{"formula": "ordered Cd0.5Zn0.5Te", "sg": "P-4m2, no. 115", "xc": "r2SCAN", "conduction-band effective mass [m₀]": 0.10}
{"formula": "LuSiO", "sg": "R-3m, no. 166", "xc": "PBEsol", "remark": "without LO-TO splitting", "highest Γ-point phonon frequency [cm^-1]": 463}
{"formula": "orthorhombic-I hafnium oxide", "sg": "Pbca, no. 61", "case": "under +1.5% shear between [001] and [010]", "xc": "PBEsol", "conduction-band effective mass [m₀]": 1.16}
{"formula": "Ba2RuCdO6", "sg": "Fm-3m, no. 225", "xc": "MACE-MPA-0 (machine-learned potential)", "Voigt–Reuss–Hill shear modulus [GPa]": 45.37, "E_Hill [GPa]": 119.6, "elastic stiffness constant C11 [GPa]": 178.1, "elastic stiffness constant C12 [GPa]": 74.93, "elastic stiffness constant C44 [GPa]": 41.65, "Voigt-Reuss-Hill Poisson ratio ν_VRH": 0.318}
{"formula": "Mg2LaSi2", "sg": "P4/mmm, no. 123", "xc": "HSE06", "remark": "doubtful: it includes the strain energy of another functional's geometry", "enthalpy of formation [eV per atom]": -0.54}
{"formula": "SnGeS3", "sg": "P-31m", "case": "on the lattice of SnGeSe3", "xc": "r2SCAN+rVV10", "mean distance to the closest neighbouring atom [Å]": 2.360, "avg. 1NN shell distance (S site) [Å]": 2.241}
{"formula": "Al6GaP4As3", "sg": "R3m, no. 160", "case": "(0001) biaxial strain, ε = +0.8%", "xc": "r2SCAN", "atomic volume [Å^3/atom]": 21.7}
{"formula": "NbCo4Pt", "sg": "F-43m, no. 216", "xc": "WC", "average DOS within approximately ±0.2 eV of the Fermi level [states/eV per atom]": 1.700, "spin polarization around the Fermi energy [%]": -64.14, "maximum spin magnetic moment on a single atom [μB]": 1.161}
{"formula": "uranium antimonide (USb)", "sg": "P6_3/mmc, no. 194", "case": "initial structure: wurtzite", "xc": "MS0", "atomic volume [Å^3/atom]": 37.4, "experiment": "USb (Fm-3m): volume = 29.66 Å³/atom (diffraction)"}
{"formula": "C18H18Cl2N2O2", "sg": "P-1, no. 2", "xc": "PET-OMat-S+D3(BJ) (machine-learned potential)", "atomic volume [Å^3/atom]": 9.9, "experiment": "volume = 10.47 Å³/atom (295 K, diffraction)"}
{"formula": "copper(I) tetrabromoaluminate (CuAlBr4)", "sg": "I-4, no. 82", "xc": "PBEsol", "remark": "doubtful", "directionally averaged hole effective mass (harmonic mean) [m₀]": 3.311}
{"formula": "SbAl3N2P2", "sg": "P3m1, no. 156", "xc": "PET-OMat-S (machine-learned potential)", "remark": "without LO-TO splitting", "highest Γ-point phonon frequency [cm^-1]": 666}
{"formula": "Be3ZnTe3S", "sg": "Imm2, no. 44", "case": "ordered, space group Cm, 42% unlike pairs", "xc": "PET-OMAD-S+D3(BJ) (machine-learned potential)", "Voigt–Reuss–Hill shear modulus [GPa]": 36.85, "E_Hill [GPa]": 93.38, "maximum zone-centre vibrational frequency of the computational cell [cm^-1]": 541.2, "energy difference ΔE with respect to the R3m ordered configuration [meV atom⁻¹]": 6.868, "Voigt-Reuss-Hill Poisson ratio ν_VRH": 0.267, "longitudinal sound velocity vl (polycrystalline) [km/s]": 4.766}
{"formula": "NiAu5In2", "sg": "Pmm2", "xc": "MACE-MPA-0 (machine-learned potential)", "B0 [GPa]": 110}
{"formula": "B1 strontium oxide", "xc": "PBEsol", "Voigt-Reuss-Hill Poisson ratio ν_VRH": 0.238, "longitudinal sound velocity vl (polycrystalline) [km/s]": 5.825, "aggregate shear-wave velocity VS [km/s]": 3.415, "θD from the mean sound velocity [K]": 440.0, "experiment": "Poisson's ratio = 0.235 (isotropic average of measured elastic constants), longitudinal speed of sound = 5.817 km/s (rock salt, single crystal, 298 K, Hill average from single-crystal constants, ultrasonic pulse), transverse speed of sound = 3.43 km/s (rock salt, polycrystal), Debye temperature = 446 K (rock salt, calorimetric, from very high temperature heat capacity)"}
{"formula": "V5Fe", "sg": "Cmmm, no. 65", "xc": "PBEsol", "calculated bandgap energy [eV]": 0.00}
{"formula": "Au4B", "sg": "R-3m", "case": "-0.8% biaxial strain in the (0001) plane", "xc": "MS-B86bl", "average DOS within approximately ±0.2 eV of the Fermi level [states/eV per atom]": 0.335}
{"formula": "germanium disulfide (GeS2)", "sg": "P3_121, no. 152", "xc": "HSE06", "atomic volume [Å^3/atom]": 23.4, "experiment": "GeS2 (I-42d): volume = 22.88 Å³/atom (diffraction)"}
{"formula": "TiCoCuZn", "sg": "F-43m, no. 216", "xc": "HSEsol", "elastic stiffness constant C44 [GPa]": 128.0, "maximum spin magnetic moment on a single atom [μB]": 1.851, "Voigt-Reuss-Hill Poisson ratio ν_VRH": 0.270, "longitudinal sound velocity vl (polycrystalline) [km/s]": 5.791, "aggregate shear-wave velocity VS [km/s]": 3.251, "θD from the mean sound velocity [K]": 460.1}
{"formula": "LaMnSiN", "sg": "P4/nmm", "case": "-3.6% uniaxial strain along [001]", "xc": "PBEsol", "average DOS within approximately ±0.2 eV of the Fermi level [states/eV per atom]": 0.395, "spin polarization around the Fermi energy [%]": 13.55, "maximum spin magnetic moment on a single atom [μB]": 1.413, "magnetocrystalline anisotropy energy (positive for an easy axis) [meV atom⁻¹]": 0.029, "magnetocrystalline anisotropy energy per unit volume (positive values favor an easy axis) [MJ/m³]": 0.312, "μ_orb of the most magnetic element [μB]": 0.027}
{"formula": "ordered Sn0.2Ge0.8Te", "sg": "Cm, no. 8", "case": "ε_[100] = -1%, uniaxial", "xc": "LDA", "remark": "doubtful: the gap is so narrow that the bands may be inverted", "directionally averaged hole effective mass (harmonic mean) [m₀]": 0.072}
{"formula": "Mn3Pt5", "sg": "P2/m, no. 10", "case": "(001) biaxial strain, ε = -0.5%", "xc": "PET-OMat-S (machine-learned potential)", "atomic volume [Å^3/atom]": 15.0}
{"formula": "SrCo2O3", "sg": "Cmmm, no. 65", "xc": "PBEsol", "remark": "doubtful", "maximum spin magnetic moment on a single atom [μB]": 1.162}
{"formula": "Sr2BaAsPO8", "sg": "R3m, no. 160", "xc": "HSE06", "optical absorption threshold at 10 per micron [eV]": 7.376, "reflectivity R(λ = 589 nm) [%]": 7.444, "refractive index n (λ = 589 nm)": 1.750, "extinction coefficient at 589 nm": 0.000, "refractive index n (λ = 193 nm)": 2.012, "extinction coefficient at 193 nm": 0.001}
{"formula": "Pt5Cu", "sg": "P-62m, no. 189", "xc": "MEAM (force field)", "B0 [GPa]": 252}
{"formula": "BaCo6As2", "sg": "P4/mmm", "xc": "BLYP", "average DOS within approximately ±0.2 eV of the Fermi level [states/eV per atom]": 1.064, "spin polarization around the Fermi energy [%]": -58.97, "maximum spin magnetic moment on a single atom [μB]": 2.008}
{"formula": "Ti2PtSe6", "sg": "C2/m, no. 12", "case": "pressure: 3 GPa", "xc": "HSE06+D3(BJ)", "atomic volume [Å^3/atom]": 19.6}
{"formula": "NiCo3Al4", "sg": "P4/mmm, no. 123", "xc": "MS-B86bl", "calculated bandgap energy [eV]": 0.00}
{"formula": "Sn2Cd3SeTe4", "sg": "I4mm, no. 107", "xc": "r2SCAN", "atomic volume [Å^3/atom]": 28.8}
{"formula": "NiCuAl2", "sg": "Imm2, no. 44", "case": "(001) biaxial strain, ε = +1%", "xc": "r2SCAN", "average DOS within approximately ±0.2 eV of the Fermi level [states/eV per atom]": 0.382, "average vF [10⁵ m/s]": 6.680, "E(ε) − E(0) [meV atom⁻¹]": 2.001, "mean in-plane stress σ∥ (positive = tensile) [GPa]": 2.598}
{"formula": "BeHg3Se2Te2", "sg": "Pmm2, no. 25", "xc": "SG4", "reflectivity R(λ = 589 nm) [%]": 35.78, "refractive index n (λ = 589 nm)": 3.525, "extinction coefficient at 589 nm": 1.216, "refractive index n (λ = 193 nm)": 1.635, "extinction coefficient at 193 nm": 2.127}
{"formula": "Ni7Ge", "sg": "P-6m2, no. 187", "xc": "PBEsol", "average DOS within approximately ±0.2 eV of the Fermi level [states/eV per atom]": 1.549, "spin polarization around the Fermi energy [%]": -59.75, "maximum spin magnetic moment on a single atom [μB]": 0.531, "magnetocrystalline anisotropy energy (positive for an easy axis) [meV atom⁻¹]": 0.015, "magnetocrystalline anisotropy energy per unit volume (positive values favor an easy axis) [MJ/m³]": 0.218, "μ_orb of the most magnetic element [μB]": 0.028}